Calculated properties

In4Sn3 (space group No. 166) by DFT-r2SCAN → formation enthalpy 0.10 eV per atom
Hf3V4O16 (space group No. 2), no spin by r2SCAN+U → formation enthalpy -2.89 eV per atom
β-vanadyl phosphate by r2SCAN+U → formation enthalpy -2.40 eV per atom; vs experimental value: VO(PO4) (phase not stated): formation enthalpy = -1658.5 kJ/mol, or -2.4556 eV/atom (298 K)
BeZnSn2As4 (space group No. 82) by DFT-r2SCAN → formation enthalpy -0.25 eV per atom
ordered K0.5Li0.5VSi2O6 (space group No. 12) by r2SCAN+U → formation enthalpy -2.87 eV per atom
Li2GaC3 (space group No. 164) by DFT-r2SCAN → formation enthalpy -0.07 eV per atom
Mo5Ir3 (space group No. 38) by DFT-r2SCAN → formation enthalpy -0.12 eV per atom
Y4AuAl12 (space group Im-3m) by DFT-r2SCAN → formation enthalpy -0.50 eV per atom
Ca4Sc2Pb2CO (space group No. 123) by DFT-r2SCAN → formation enthalpy -1.20 eV per atom
ZnFeOF3 (space group No. 11) by r2SCAN+U → formation enthalpy -2.27 eV per atom
K2Hf3O6(O2) (space group No. 11) by DFT-HSE06 → formation enthalpy -2.85 eV per atom
LiSrCuSiS4 (space group No. 1) by DFT-r2SCAN → formation enthalpy -1.29 eV per atom
Cu2VTe2 (space group I-42d) by HSE06+D3 → formation enthalpy -0.34 eV per atom
LuSe2 (space group No. 129) by vdW-DF-cx → formation enthalpy -1.52 eV per atom
Mn2NiBe (space group No. 129) by DFT-r2SCAN → formation enthalpy -0.15 eV per atom
copper indium sulfide (space group No. 10) by DFT-r2SCAN → formation enthalpy -0.59 eV per atom; vs experimental value: CuInS2 (I-42d): formation enthalpy = -222 kJ/mol (give or take 0.034, from 902 to 1,110 K, by Knudsen-cell mass spectrometry)
La3Ag3Bi4 (space group No. 220) by DFT-HSE06 → formation enthalpy -0.78 eV per atom
Mo2S (space group P4/nmm) by DFT-r2SCAN → formation enthalpy -0.24 eV per atom
Nd10Bi5O11 (space group No. 87) by r2SCAN+rVV10 → formation enthalpy -2.83 eV per atom
MgZnSi2P4 (space group P2221) by r2SCAN+rVV10 → formation enthalpy -0.44 eV per atom
K3MgP (space group No. 129) by DFT-r2SCAN → formation enthalpy -0.44 eV per atom
Sr4HgAl6O14 (space group No. 121) by DFT-r2SCAN → formation enthalpy -3.02 eV per atom
Sb2TeS2 (space group No. 62) by r2SCAN+rVV10 → formation enthalpy -0.23 eV per atom
B2AsP (space group No. 160) by r2SCAN+rVV10 → formation enthalpy -0.29 eV per atom